spinel CdSe4Y2 (space group Fd-3m, #227)
functional: r2SCAN+rVV10
calculated band gap: 1.05 eV

O7Sc2Ti2 (space group C2/m, #12)
functional: r2SCANh
calculated band gap: 5.16 eV

Li3AlH6 (space group R-3)
functional: r2SCAN+rVV10
calculated band gap: 4.14 eV

Gd2S3-type scandium sesquioxide
functional: DFT-r2SCAN
calculated band gap: 2.42 eV
lab value: Sc2O3 (bixbyite, Ia-3): band gap 6.3 eV

Al3AuY3 (space group C2/m, #12)
functional: DFT-PBEsol
calculated band gap: 0.00 eV

ZnGaPS (space group R3m)
functional: optB86b-vdW
calculated band gap: 1.71 eV

ternary skutterudite Ge3Rh2Se3
functional: DFT-HSE06
calculated band gap: 0.97 eV

Be2Sn2As3P (space group C2)
functional: DFT-HSE06
calculated band gap: 1.36 eV

BaO3Sr2 (space group P-3m1, #164)
functional: r2SCAN0
calculated band gap: 5.14 eV

AlS3Y (space group Pnma, #62)
functional: DFT-HSE06
calculated band gap: 2.97 eV

AlS (space group P63/mmc)
functional: r2SCAN+rVV10
calculated band gap: 1.84 eV

Co5SiB2 (space group I4/mcm)
functional: DFT-PBEsol
calculated band gap: 0.00 eV

SnSr2 (space group Pnma, #62)
functional: DFT-HSE06
calculated band gap: 0.58 eV

ordered In0.125Al0.875N (space group Cm, #8)
functional: G0W0 with spin-orbit coupling
calculated band gap: 5.16 eV

Ba(BF4)F (space group Pmn21)
functional: an optimally tuned hybrid with spin-orbit coupling
calculated band gap: 13.00 eV

barium iodate (space group C2/c, #15)
functional: r2SCANh
calculated band gap: 4.96 eV

NaCu2Te2 (space group P-3m1)
functional: DFT (LDA)
calculated band gap: 0.00 eV

palladium disulfide (space group C2/c, #15)
functional: DFT-HSE06
calculated band gap: 1.07 eV
lab value: PdS2 (Pbca): band gap 0.7 eV

Bi2S4Sn (space group R-3m, #166)
functional: DFT-HSE06
calculated band gap: 1.01 eV
lab value: Bi2S4Sn (hexagonal): band gap 0.54 eV

AlCTa3 (space group Cmcm, #63)
functional: DFT-PBEsol
calculated band gap: 0.00 eV

AgCu2PSe4 (space group I-42m, #121)
functional: DFT-HSE06
calculated band gap: 1.25 eV

BiCuPdS3 (space group P212121)
functional: DFT-HSE06
calculated band gap: 1.33 eV

BiGaO3 (space group R3c)
functional: r2SCANh
calculated band gap: 4.34 eV

Nb2O6Sc (space group P2_1/c, #14)
functional: DFT-r2SCAN
calculated band gap: 0.00 eV